[HSEsol] V3B4 (Immm): calculated electronic band gap = 0.00 eV
[optB88-vdW] Ga3PAs2 (C2/c): calculated electronic band gap = 0.00 eV
[optB88-vdW] In2AlPAs2 (P3m1), at 3 GPa: calculated electronic band gap = 0.70 eV
[rev-vdW-DF2] Pd6BBi2 (Fm-3m): calculated electronic band gap = 0.00 eV
[HSE06] Hg2Zn5S7 (I-4m2): calculated electronic band gap = 1.74 eV
[HSE06] ZrCuGe2 (P4/nmm): calculated electronic band gap = 0.00 eV
[evGW0@PBEsol] CsCN5O2 (Cc), on the lattice of RbCN5O2: calculated electronic band gap = 6.72 eV
[MS2] TiN (titanium mononitride) (Pm-3m): calculated electronic band gap = 0.00 eV [measured: TiN (rock-salt (B1), Fm-3m): band gap = 0 eV (a metal, no gap)]
[HISS] Nb10Pb7 (P-31m), -2.4% biaxial strain in the (0001) plane, other dimensions held: calculated electronic band gap = 0.00 eV
[HSE06] SbInPAs (R3m): calculated electronic band gap = 0.00 eV
[r2SCAN] Rb2CaMgAs2 (P-4m2): calculated electronic band gap = 1.59 eV
[PBEsol+DMFT] NbSn2PtTe8 (P3m1): calculated electronic band gap = 0.00 eV
[vdW-DF-C09] IrCu3 (C2/m): calculated electronic band gap = 0.00 eV
[r2SCAN+D3(BJ)] HfTiS3Se (Cm), +3.6% shear strain between [001] and [010]: calculated electronic band gap = 0.41 eV
[M08-SO] Al6AsSb5 (Pmm2): calculated electronic band gap = 3.22 eV
[HSE06] BaMoSbO6 (P-31c): calculated electronic band gap = 0.00 eV
[HISS] YC (yttrium monocarbide) (Cmcm), on the lattice of YB: calculated electronic band gap = 0.00 eV
[HSE06] Mg4Zr4NiPd7 (Cm): calculated electronic band gap = 0.00 eV
[HSE03] SrYMg4Pt2 (Amm2), -1% uniaxial strain along [100]: calculated electronic band gap = 0.00 eV
[HSE06] Ni2Al (I4/mmm): calculated electronic band gap = 0.00 eV
[PBEsol] Ge2SnTe4 (C2/m), -2.4% biaxial strain in the (001) plane: calculated electronic band gap = 0.00 eV
[LDA] Ag2MoBr6 (R-3), +0.5% uniaxial strain along [11-20]: calculated electronic band gap = 0.00 eV
[TASK] HfTi2MoC2N2 (C2), C2 order: calculated electronic band gap = 0.00 eV
[r2SCAN] RbCrTeO6 (P312), at 5 GPa: calculated electronic band gap = 0.69 eV
[HISS] Sr2BiI (R-3m), P2/m order with 50% unlike pairs: calculated electronic band gap = 1.71 eV
[r2SCAN] PdIr3Ge2 (P-6m2): calculated electronic band gap = 0.00 eV
[AM05] Sc2FeTl4Sn2 (I4/mmm): calculated electronic band gap = 0.00 eV
[HSEsol] NbAs (niobium arsenide) (I41md), -2.25% uniaxial strain along [110], other dimensions held: calculated electronic band gap = 0.00 eV [measured: unstrained NbAs (I41md): band gap = 0 eV (metallic, no gap)]
[PBE0] AuSbO2 (C2/m): calculated electronic band gap = 3.11 eV
[PBEsol] RhPt3 (Pm-3m), +1.2% biaxial strain in the (001) plane: calculated electronic band gap = 0.00 eV
[v2-sregTM] K4NaLiB2P4 (Cm): calculated electronic band gap = 1.88 eV
[BEEF-vdW] Co7Ag (Fm-3m): calculated electronic band gap = 0.00 eV